Formula; Symmetry; System; observed; Functional; Remark; Result
MgAuAl; F-43m; on the lattice of LuAuAl; -; DFT-PBEsol; -; "density of states within about 0.2 eV of the Fermi level 0.446 states/eV per atom; mean Fermi velocity 9.506 10⁵ m/s"
rock-salt CaO; Fm-3m; at 3 GPa; CaO (Fm-3m) at ambient pressure: highest zone-centre phonon 311 cm⁻¹; DFT (r2SCAN); without LO-TO splitting; top optical phonon 309 cm⁻¹
rhombohedral Al2BiLuO6; R3, no. 146; -; -; DFT-PBE; -; energy of formation -2.64 eV per atom
trigonal NbHf2N3; P-3m1, no. 164; +3% uniaxial strain along [0001]; -; DFT-PBE; -; volume 11.5 Å³ per atom